DFT results

| Compound | Symmetry | System | Functional | Remark | Result | measured |
|---|---|---|---|---|---|---|
| LiRhSe2 | R-3m | - | PET-OMAD-S (machine-learned potential) | - | ΔH$_f$ -0.69 eV per atom | - |
| KHF2 | R-3m | - | HSE06 hybrid DFT | without LO-TO splitting | highest phonon wavenumber at q = 0 (without LO–TO splitting) 1464 cm^-1 | KHF2 (I4/mcm): highest zone-centre phonon = 1450 cm⁻¹ (infrared absorption between 90 and 293 K) |
| LiCdTeI | R3m | - | PBEsol+D3(BJ) | - | theoretical band gap 1.51 eV | - |
| BaAg$_2$Sn$_2$ intermetallic | I4/mmm, No. 139 | +1.5% biaxial strain in the (100) plane, other dimensions held | HSE06 hybrid DFT | - | DOS near E$_F$ (about ±0.2 eV) 0.347 states/eV per atom; energy relative to the unstrained structure 4.315 meV per atom; average in-plane stress (σ$_{xx}$ + σ$_{yy}$)/2 (tensile > 0) 1.682 GPa | - |
| K2ZnZrS4 | P2/m | - | Hartree-Fock | - | theoretical band gap 7.96 eV | - |
| tantalum oxide (Ta$_6$O) | C2/m, No. 12 | - | HSE12s+SOC | - | DOS near E$_F$ (about ±0.2 eV) 0.424 states/eV per atom | - |
| strontium lanthanum zirconium oxide (SrLa$_2$ZrO$_6$) | R3, No. 146 | - | r2SCAN meta-GGA | without LO-TO splitting | highest phonon wavenumber at q = 0 (without LO–TO splitting) 622 cm^-1 | - |
| MgZn$_5$S$_5$Se | Cm, No. 8 | - | DFT-LDA | doubtful: it includes the strain energy of another functional's geometry | ΔH$_f$ -0.93 eV per atom | - |
| In$_4$Al$_3$As$_2$Sb$_5$ | R3m, No. 160 | +3% uniaxial strain along [0001] | MACE-MPA-0 (machine-learned potential) | without LO-TO splitting | highest phonon wavenumber at q = 0 (without LO–TO splitting) 298 cm^-1 | - |
| silver aluminum gallium oxide (Ag$_3$AlGa$_2$O$_6$) | C2/m, No. 12 | +1% uniaxial strain along [001] | DD-r2SCANH | - | theoretical lowest direct bandgap 2.965 eV | - |
| lanthanum zirconium niobium oxide (LaZrNbO$_6$) | P312, No. 149 | - | DD-RSH-CAM | - | theoretical lowest direct bandgap 6.687 eV | - |
| rubidium thallium oxide (RbTlO$_2$) | R$\bar{3}$m, No. 166 | - | optB88-vdW | - | atomic volume 17.5 Å³ per atom | - |
| iron selenide (Fe$_3$Se$_4$) | Fd$\bar{3}$m, No. 227 | - | PBEsol+SOC | not the ground state | DOS near E$_F$ (about ±0.4 eV) 1.248 states/eV per atom; highest spin magnetic moment among all atomic sites 1.472 μ_B; largest absolute orbital contribution to an atom's magnetic moment 0.101 μ_B | Fe3Se4 (monoclinic Cr3S4 type, C2/m): ordered moment = 2.27 μB (powder, for Fe, 4.2 K, neutron diffraction) |
| strontium iridium arsenide (SrIrAs) | P6$_3$/mmc, No. 194 | - | PET-OMat-S (machine-learned potential) | - | ΔH$_f$ -0.68 eV per atom | - |
| Ni$_3$Al intermetallic | Fm$\bar{3}$m, No. 225 | - | r2SCAN meta-GGA | - | atomic volume 11.0 Å³ per atom | - |
| AsSe2Tl | R3m, No. 160 | - | LC-ωPBE+SOC | without LO-TO splitting | highest phonon wavenumber at q = 0 (without LO–TO splitting) 248 cm^-1 | - |
| Co$_2$SbAsS$_2$ | P2$_1$, No. 4 | +2% uniaxial strain along [001] | PET-OMat-S+D3(BJ) (machine-learned potential) | - | atomic volume 15.3 Å³ per atom | - |
| tungsten vanadium carbide (W$_2$VC$_3$) | Cm, No. 8 | - | HSE06 hybrid DFT | - | theoretical band gap 0.00 eV | - |
| SrCaBr2 | R-3m | - | HSE06 hybrid DFT | without LO-TO splitting | highest phonon wavenumber at q = 0 (without LO–TO splitting) 149 cm^-1 | - |
| CaPdRuSiGe | C222$_1$, No. 20 | - | HSE06 hybrid DFT | - | theoretical band gap 0.00 eV | - |
| ordered GaTe$_{0.5}$Se$_{0.5}$ | R3m, No. 160 | - | rev-vdW-DF2 | - | isotropic shear modulus μ (Hill approximation) 16.04 GPa; isotropic Young's modulus in the Voigt–Reuss–Hill (VRH) scheme 40.24 GPa; single-crystal elastic constant C11 77.31 GPa; single-crystal elastic constant C12 18.98 GPa; single-crystal elastic constant C13 11.93 GPa | - |
| lithium oxide (LiO$_8$) | C2, No. 5 | -2.4% biaxial strain in the (001) plane, other dimensions held | r2SCAN meta-GGA | - | DOS near E$_F$ (about ±0.2 eV) 0.245 states/eV per atom; energy relative to the unstrained structure 4.370 meV per atom; average in-plane stress (σ$_{xx}$ + σ$_{yy}$)/2 (tensile > 0) -3.212 GPa | - |
| ordered Zr$_{0.5}$Ti$_{0.5}$S$_2$ | P$\bar{3}$m1, No. 164 | -1.5% biaxial strain in the (0001) plane | DFT-LDA | - | atomic volume 18.6 Å³ per atom | - |
| K$_2$TlPBr$_6$ | R$\bar{3}$, No. 148 | - | AM05 | - | theoretical band gap 1.40 eV | - |